DFT results

- CTe₂ (Pbcn): SG4 calculated lowest direct band-gap energy E_dir 0.879 eV
- Ga₄AlB₃Sb₈ (Pmm2): PET-OMat-S (machine-learned potential) volume per atom 25.3 Å³/atom
- BaSrZn₆In (P3̄m1), ordered P3̄m1 structure with 0% unlike-atom pairs: DFT-PBEsol volume per atom 21.2 Å³/atom
- ScPb₂TaO₆ (P2₁/c): HSE06+BSE 589 nm refractive index with excitonic contributions included 2.627; vs expt.: ScPb2TaO6 (perovskite): refractive index = 2.589 (single crystal, at 457 nm, prism critical angle)
- CrN (I4/mmm), +1% (110) biaxial strain: DFT-HSE06 total magnetic moment per atom 0.00 μ_B/atom
- La3IrNi2Pb3 (P-62m), -2.25% biaxial strain in the (0001) plane: DFT-HSE06 D(E) averaged from about 0.2 eV below to about 0.2 eV above EF 0.303 states/eV per atom
- Ta₅Mo (P3̄m1): EAM (force field) (remark: without LO-TO splitting) maximum zone-center phonon frequency (no LO-TO splitting) 190 cm-1
- PbZn₃Te₄ (I4̄2m): PET-OMAD-S+D3(BJ) (machine-learned potential) lowest q = 0 optical phonon frequency ν_opt (minus sign if imaginary) 25.98 cm-1
- orthorhombic Ba₂In₂O₅, -0.5% (001) biaxial strain: DFT-PBEsol (remark: doubtful) mh* (harmonic average over directions) 0.697 m₀
- CoAg₃Cu₄ (P2/m): DFT-PBEsol lowest q = 0 optical phonon frequency ν_opt (minus sign if imaginary) 23.66 cm-1
- ordered MnSe₀.₅Te₀.₅ (Pmmn): DFT-r2SCAN (remark: not the ground state) D(E) averaged from about 0.2 eV below to about 0.2 eV above EF 0.142 states/eV per atom, degree of spin polarisation around EF 37.93 %, largest atomic spin magnetic moment 4.508 μ_B
- Cs₃SO₄F (I4/mcm): HSE12s calculated lowest direct band-gap energy E_dir 7.326 eV
- Fe4Ni5 (I4/m): DFT-PBEsol total magnetic moment per atom 1.49 μ_B/atom
- HfSn₃S₈ (P3m1): PET-OMat-S+D3(BJ) (machine-learned potential) bulk modulus K 37 GPa
- HfTi5C2 (Pm): PET-OMat-S (machine-learned potential) (remark: without LO-TO splitting) maximum zone-center phonon frequency (no LO-TO splitting) 661 cm-1
- PbCd2SSe2 (Cm), on the lattice of HgCd2SSe2: DD-RSH-CAM calculated lowest direct band-gap energy E_dir 2.540 eV
- CaTiPt6 (P4/mmm): DFT-r2SCAN calculated energy gap 0.00 eV
- MoIr₂Co (Amm2): MACE-MPA-0 (machine-learned potential) volume per atom 13.7 Å³/atom
- Re₄Fe₂PtPd₃ (P4mm): vdW-DF-cx (remark: doubtful: it includes the strain energy of another functional's geometry) formation energy from the elements 0.28 eV per atom
- MoAu₂ (Immm): r2SCAN-L D(E) averaged from about 0.2 eV below to about 0.2 eV above EF 1.271 states/eV per atom, mean Fermi speed 2.626 10⁵ m/s
- VNi2Sn (P21/m): DFT-PBEsol volume per atom 13.5 Å³/atom; vs expt.: VNi2Sn (Fm-3m): volume = 13.74 Å³/atom (diffraction)
- CuZnP2O7 (C2/c): DFT-HSE06 largest atomic spin magnetic moment 0.801 μ_B
- rutile SnO₂: DFT-PBEsol mh* (harmonic average over directions) 1.403 m₀
- CrRuP (Pnma), +1.6% (001) biaxial strain: DFT-PBEsol total magnetic moment per atom 0.00 μ_B/atom